Computed values

Within r2SCAN meta-GGA, B3FeTi (Cmcm) is found to have a bulk modulus B of 238 GPa.

Within r2SCAN meta-GGA, Al3W (C2/m) is found to have a bulk modulus B of 156 GPa.

Am2Ge2O7 (Fd-3m) was studied in r2SCAN meta-GGA, where its bulk modulus B equals 202 GPa.

Cs2GeBr2Cl4 (I4/mmm) was studied in r2SCAN+rVV10, where its bulk modulus B equals 16 GPa.

Within r2SCAN meta-GGA, berthierite (FeS4Sb2) is found to have a bulk modulus B of 33 GPa. Experimentally, FeS4Sb2 (Pnma) has a bulk modulus of 37.2 GPa (single crystal, 295 K, single-crystal X-ray diffraction to 8 GPa).

ScTe3Y2 (Immm) was studied in r2SCAN+rVV10, where its bulk modulus B equals 68 GPa.

Within r2SCAN meta-GGA, Sr3Pd4Sn2 (C2/m) is found to have a bulk modulus B of 62 GPa.

ErPdSn (Pnma) was studied in r2SCAN meta-GGA, where its bulk modulus B equals 105 GPa.